DFT results

* Ga4TeSeS2 (No. 156), +1% uniaxial deformation along [1-100]: PBE+D3(BJ) volume 24.4 A^3/atom
* CdNa2Se2O6 (No. 166): DFT (LDA) volume 14.0 A^3/atom
* CdPb3Se4 (No. 12), (100) in-plane biaxial strain of +3%: rSCAN volume 28.4 A^3/atom
* Sn2Au3Co3 (No. 160): MACE-MPA-0 (machine-learned potential) volume 17.6 A^3/atom
* wurtzite InSb: DFT (PBE) volume 36.4 A^3/atom [observed: InSb (F-43m): volume 34.12 Å³/atom (diffraction)]
* α-VSr2O4 (No. 139): MACE-MPA-0 (machine-learned potential) volume 13.7 A^3/atom [observed: volume 13.22 Å³/atom (diffraction)]
* CuMg2 (No. 70): DFT (r2SCAN) volume 17.7 A^3/atom [observed: volume 18.22 Å³/atom (diffraction)]
* NbTaCN (No. 8), +2.4% uniaxial deformation along [100]: DFT (PBE) volume 11.4 A^3/atom